compound  space group  system  theory  remark  result  measured
USiO4  I41/amd, #141  -  DFT (r2SCAN)  -  highest spin magnetic moment among all atomic sites 1.980 μB  -
NbMn2Te6  C2/m, #12  -  rVV10  -  formation enthalpy -0.22 eV per atom  -
Sc2RuAu  Fm-3m, #225  lattice fixed to that of Sc2RuPd  DFT (r2SCAN)  -  c44 64.92 GPa; ν_VRH 0.399; longitudinal sound velocity v_l (polycrystalline) 4.750 km/s; aggregate shear-wave velocity V_S 1.948 km/s; Debye temperature from elastic wave velocities 255.4 K  -
Hf2Co2Pt  P4/mbm, #127  -  DFT-PBEsol  without LO-TO splitting  top zone-centre optical mode 272 cm^-1  -
Mg3OSe2  Immm, #71  -  DFT-PBEsol  -  V/N 16.5 A^3/atom  -
Mn2AlB2 MAB phase  Cmmm, #65  uniaxial strain ∥ [001]: +2%, transverse dimensions constant  HISS  -  computed band-gap energy 0.00 eV  unstrained Mn2AlB2 (Cmmm): band gap = 0 eV (metallic, no gap)
H2Mn2O3  P-3m1, #164  -  rev-vdW-DF2+SOC  not the ground state  magnetization M 1.43 Bohr magnetons per atom  -
SnGe  C2/m, #12  -  DFT (r2SCAN)  -  V/N 28.7 A^3/atom  -
Mg2TaN3  C2/c, #15  uniaxially strained by -0.75% along [010]  DFT (LDA)  -  effective mass of electrons 0.58 m0  -
Ga4NP3  P3m1, #156  uniaxially strained by -1% along [1-100]  DFT-PBEsol  -  reflectivity R(λ = 589 nm) 30.80 %; refractive index n (λ = 589 nm) 3.480; extinction coefficient κ (λ = 589 nm) 0.217; refractive index n (λ = 193 nm) 1.549; extinction coefficient κ (λ = 193 nm) 2.794  -
IrAl8  I4/mmm, #139  at p = 10 GPa  DFT (r2SCAN)  -  volumetric change -6.941 %  -
C10H7As3  P-1  -  HSE06+D3  -  mass per unit volume 2.114 g/cc; mean nearest-neighbour distance 1.297 angstrom; lattice parameter a 7.507 angstrom; unit cell dimension b 7.346 angstrom; length of lattice vector c 11.06 angstrom; mean first-shell distance ⟨R⟩ for the As site 1.682 angstrom  -
C4H4TlI3N2  P-1, #2  -  HSEsol+SOC  -  computed band-gap energy 2.64 eV  -
NiRhPdGa  F-43m, #216  -1% isotropic strain within the (001) plane  PET-OMat-S (machine-learned potential)  -  strain energy 0.313 meV/atom; average of the two in-plane principal stresses (tension taken as positive) -0.305 GPa  -
rutile-type IrO2  -  [110]–[001] shear strain: +6.75%  DFT (LDA)  -  density of states within about 0.2 eV of the Fermi energy 0.459 states/eV per atom; strain energy 16.93 meV/atom; shear stress 7.809 GPa  -
H6SeSBr2  R3m, #160  +1% isotropic strain within the (0001) plane  HSE06+D3  -  computed band-gap energy 5.47 eV  -